{"formula": "ilmenite-type MnSnO3", "sg": "No. 148", "xc": "r2SCAN+U, Reuss's bound at 300 K", "r2SCAN+U Reuss bulk modulus BR at 300 K [GPa]": 148.8, "expt.": "MnSnO3 (perovskite, Pnma): bulk modulus = 196 GPa (powder, isothermal, high-pressure phase, extrapolated to zero pressure, K' assumed 4, diamond anvil cell XRD)"}
{"formula": "Li2FeScO4", "sg": "No. 119", "xc": "r2SCAN+U, Reuss's bound at 300 K", "r2SCAN+U Reuss bulk modulus BR at 300 K [GPa]": 111.3}
{"formula": "BaLa8CoSi6O26", "sg": "P3", "xc": "r2SCAN+U, Reuss's bound at 300 K", "r2SCAN+U Reuss bulk modulus BR at 300 K [GPa]": 116.7}
{"formula": "Ni2SiO4", "sg": "Fd-3m", "xc": "r2SCAN+U, Reuss's bound at 300 K", "r2SCAN+U Reuss bulk modulus BR at 300 K [GPa]": 216.3, "expt.": "bulk modulus = 214 GPa (spinel, powder, static compression XRD)"}
{"formula": "double perovskite Ba2NiMoO6", "sg": "Fm-3m", "xc": "r2SCAN+U, Reuss's bound at 300 K", "r2SCAN+U Reuss bulk modulus BR at 300 K [GPa]": 136.0}
{"formula": "orthorhombic CrVO4", "xc": "r2SCAN+U, Reuss's bound at 300 K", "r2SCAN+U Reuss bulk modulus BR at 300 K [GPa]": 101.2, "expt.": "bulk modulus = 63 GPa (orthorhombic CrVO4-type (phase III), 300 K, high-pressure powder XRD)"}